DFT results

| formula | space group | case | functional | remark | result | experimental value |
|---|---|---|---|---|---|---|
| Mn3Au11 | C2/m | - | SevenNet-l3i5 (machine-learned potential) | - | volume per atom 17.2 Å³ per atom | - |
| LaFeO3 | Imma | under biaxial strain of +1.6% in the (001) plane | r²SCAN | - | net magnetization 0.99 μ_B/atom | unstrained LaFeO3 (orthorhombic perovskite, Pnma): saturation moment per atom = 0.0088 μB (single crystal, in a saturating field, weak ferromagnetic moment of canted antiferromagnet) |
| ordered LiGaSe1.5Te0.5 | C2 | - | PBEsol | - | total (electronic + ionic) dielectric constant 9.2 | - |
| TiAgCuAl | F-43m | using the ScAgCuAl cell parameters | PBEsol | - | B0 95 GPa | - |
| Y3Ta2N5O2 | I4/mmm | - | EV93 | doubtful | directional harmonic mean hole mass ⟨1/mh*⟩⁻¹ 0.241 m_0 | - |
| Zr3Si5C6Ge2 | P3m1 | - | r²SCAN-L | doubtful: it includes the strain energy of another functional's geometry | formation enthalpy -0.01 eV per atom | - |
| ScNbF8 | Amm2 | - | N12 | doubtful: it includes the strain energy of another functional's geometry | formation enthalpy -3.39 eV per atom | - |
| Rb2LiRhF6 | Fm-3m | - | r²SCAN | - | effective mass of electrons 2.97 m_0 | - |
| Ir2Co5 | R-3m | +1.5% biaxial strain in the (0001) plane | PBEsol+DMFT | - | maximum dynamically screened moment of a d shell in the paramagnetic state 0.876 μB; largest instantaneous d-shell magnetic moment 1.654 μB; quasiparticle mass enhancement 2.071 | - |
| Ti3TaCo4Al4 | Pmm2 | - | PBEsol | without LO-TO splitting | ω_max(Γ) 424 cm^-1 | - |
| AlNb3 | Immm | - | PBEsol+DMFT | - | maximum dynamically screened moment of a d shell in the paramagnetic state 0.138 μB; largest instantaneous d-shell magnetic moment 1.737 μB; quasiparticle mass enhancement 1.113 | - |
| Cs3AsO2S2 | Imm2 | - | vdW-DF3-opt1 | - | effective mass of electrons 0.41 m_0 | - |
| Ru4Cu | Immm | under biaxial strain of +1.2% in the (001) plane | r²SCAN | - | a-axis length 2.724 angstrom; lattice constant b 3.770 angstrom; c lattice constant 13.12 angstrom; calculated density 11.53 g/cm³; average nearest-neighbor distance ⟨dNN⟩ 2.590 angstrom; minimum first-shell distance around Ru 2.560 angstrom | - |
| ScTa6Nb2 | P-3m1 | - | PET-OMat-S (machine-learned potential) | - | lowest q = 0 optical phonon frequency ν_opt (minus sign if imaginary) 59.78 cm^-1 | - |
| MgSiO3 | P2_1/c | under biaxial strain of +2% in the (100) plane | PBEsol | doubtful | directional harmonic mean hole mass ⟨1/mh*⟩⁻¹ 6.040 m_0 | - |
| MnZn | P4/mmm | parallel spin alignment | mBEEF | doubtful | volume per atom 14.5 Å³ per atom | MnZn (Pm-3m): volume = 14.47 Å³/atom (diffraction) |
| Nb3P2 | P4/mbm | - | LDA | doubtful: it includes the strain energy of another functional's geometry | formation enthalpy -0.86 eV per atom | - |
| Cu6InGe | P4/mmm | - | PBEsol | - | computed Eg 0.00 eV | - |
| ordered Ga0.2Al0.8N | I4/m | uniaxial strain ε = -3% along [100] | r²SCAN | - | volume per atom 8.3 Å³ per atom | - |
| Co4Ni3Ag | P2/m | - | r²SCAN | - | computed Eg 0.00 eV | - |
| SrGaSiH | P3m1 | -2.4% biaxial strain in the (10-10) plane | rev-vdW-DF2 | - | strain energy per atom 8.085 meV atom⁻¹; mean in-plane stress σ∥ (positive = tensile) -2.970 GPa | - |
| Ca2GeF8 | C2/m | - | PBEsol | - | formation enthalpy -3.28 eV per atom | - |
| Zr6MnSn2 | P-62m | - | PET-OMat-S (machine-learned potential) | - | volume per atom 21.6 Å³ per atom | - |
| TlNiInF6 | P312 | - | r²SCAN | - | B0 40 GPa | - |
| ordered BCl1.5I1.5 | P-6 | - | HSE06+D3 | - | computed lowest direct bandgap 4.080 eV | - |
| Ba2ZnBi2 | Cmc2_1 | - | HSE06 | - | computed lowest direct bandgap 0.289 eV | - |
| CoGa2 | Fddd | - | BEEF-vdW | doubtful: it includes the strain energy of another functional's geometry | formation enthalpy -0.19 eV per atom | - |
| Ga2Al5Sb7 | R3m | -1% biaxial strain in the (0001) plane | PBEsol | - | effective mass of electrons 0.07 m_0 | - |
| Fe2MnPdNi4 | P4/mmm | - | SevenNet-0 (machine-learned potential) | - | Hill shear modulus 45.18 GPa; isotropic Young's modulus in the Voigt–Reuss–Hill (VRH) scheme 122.6 GPa; second-order elastic constant C11 167.9 GPa; second-order elastic constant C12 120.5 GPa; second-order elastic constant C13 125.2 GPa; second-order elastic constant C33 213.1 GPa | - |
| K2BaIrO5 | Immm | under biaxial strain of +1% in the (001) plane | r²SCAN | - | εzz (z normal to the (001) plane) -0.500 % | - |
| SbSe2 | C2/m | +2% biaxial strain in the (001) plane, other dimensions held | rVV10 | - | directional harmonic mean hole mass ⟨1/mh*⟩⁻¹ 0.202 m_0; strain energy per atom 6.569 meV atom⁻¹; mean in-plane stress σ∥ (positive = tensile) 1.811 GPa | - |
| SnMoS4 | - | freestanding sheet, under an in-plane biaxial strain of +3.2% | PBEsol+DMFT | - | maximum dynamically screened moment of a d shell in the paramagnetic state 0.078 μB; largest instantaneous d-shell magnetic moment 1.773 μB | - |